RbTa2O5F (I-4m2) / DFT (r2SCAN) / volume: 16.1 Å³/atom
TiRuTe (F-43m) / DFT (r2SCAN) / volume: 18.9 Å³/atom
ScAu2In (Cmcm) / DFT (r2SCAN) / volume: 20.0 Å³/atom; vs experiment: ScAu2In (Fm-3m): volume 18.73 Å³/atom (diffraction)
MgAg3 (I4/mmm) / DFT (r2SCAN) / volume: 17.4 Å³/atom; vs experiment: MgAg3 (Pm-3m): volume 17.34 Å³/atom (diffraction)
MoO(AsO4) (Pnma) / r2SCAN+U / volume: 14.0 Å³/atom
Pd3Hg (Cmmm) / DFT (r2SCAN) / volume: 16.2 Å³/atom
Cu16Zn8Sn8OTe7Se24 (P1) / HSEsol / volume: 23.6 Å³/atom
LaYO3 (R-3) / hybrid DFT (HSE06) / volume: 16.5 Å³/atom
Ba3Y2O6 (R-3c) / DFT (r2SCAN) / volume: 17.9 Å³/atom
MnPd6Bi (R-3m) / DFT (r2SCAN) / volume: 16.1 Å³/atom
BiCuTe (P3m1) / r2SCAN+D4 / volume: 24.3 Å³/atom
Rb4GeO4 (C2/c) / hybrid DFT (HSE06) / volume: 21.4 Å³/atom; vs experiment: Rb4GeO4 (P21/c): volume 20.65 Å³/atom (diffraction)
Ti3Sn (Fm-3m) / DFT (r2SCAN) / volume: 17.9 Å³/atom
Cr3Fe (P4/mmm) / DFT (r2SCAN) / volume: 12.4 Å³/atom
NdFe2Si2 (I4/mmm) / DFT (r2SCAN) / volume: 16.5 Å³/atom
LiAsTeO6 (P4_2nm) / DFT (r2SCAN) / volume: 9.8 Å³/atom
TlAg2AlS4 (I-4) / r2SCAN+rVV10 / volume: 23.0 Å³/atom
TlTa7Mo2N10 (Pmn21) / r2SCAN+rVV10 / volume: 11.5 Å³/atom
delafossite CuInO2 / DFT (r2SCAN) / volume: 13.7 Å³/atom; vs experiment: volume 13.60 Å³/atom (diffraction)
W4CoB4 (C2/m) / DFT (r2SCAN) / volume: 10.2 Å³/atom
Sc4Ti3O12 (P-1) / hybrid DFT (HSE06) / volume: 10.7 Å³/atom
CsSc6Sb2Te7 (P-31m) / r2SCAN+rVV10 / volume: 35.0 Å³/atom
InAs3O9 (R-3m) / r2SCAN+rVV10 / volume: 10.8 Å³/atom
CsCo20As6 (Cmmm) / DFT (r2SCAN) / volume: 13.3 Å³/atom
CsCuMgTe2 (I-4m2) / DFT (r2SCAN) / volume: 31.8 Å³/atom
Cd7InP16 (P1) / r2SCANh / volume: 23.4 Å³/atom
WPt2 (Immm) / DFT (r2SCAN) / volume: 15.2 Å³/atom
Cs3Y4Cu6O4I13 (Pmma) / DFT (PBEsol) / volume: 29.9 Å³/atom
Co2Ni5In (I4/mmm) / DFT (r2SCAN) / volume: 11.7 Å³/atom
Na2FeS3 (P2_1) / DFT (r2SCAN) / volume: 21.7 Å³/atom
Nd3WO6(BO3) (P6_3) / DFT (r2SCAN) / volume: 13.0 Å³/atom
MnCo4Ge6 (I-42m) / DFT (r2SCAN) / volume: 14.4 Å³/atom